- Ge2SiC (Pmm2), at a pressure of 3 GPa: GFN1-xTB (tight binding) volume per atom 17.2 A^3/atom
- silica (I-4m2): rigid-ion Morse (force field) volume per atom 21.8 A^3/atom [expt.: SiO2 (P3221): volume = 12.56 Å³/atom (diffraction)]
- TaNbP2 (Pmm2): MACE-MPA-0 (machine-learned potential) volume per atom 15.5 A^3/atom
- Cs2TlMnCl6 (Fm-3m): vdW-DF-C09 volume per atom 28.7 A^3/atom
- beta′-ZnAg (Pm-3m): SevenNet-l3i5 (machine-learned potential) volume per atom 16.3 A^3/atom [expt.: volume = 15.72 Å³/atom (diffraction)]
- TiTaAl2 (Pmmm), at 1.5 GPa: PBEsol volume per atom 15.9 A^3/atom
- MoN (P63/mmc): PET-OMat-S (machine-learned potential) volume per atom 10.1 A^3/atom [expt.: MoN (P63mc): volume = 10.01 Å³/atom (diffraction)]
- La3Ti2N3O4 (I-4m2), +1% uniaxial strain parallel to [110]: PBE volume per atom 13.5 A^3/atom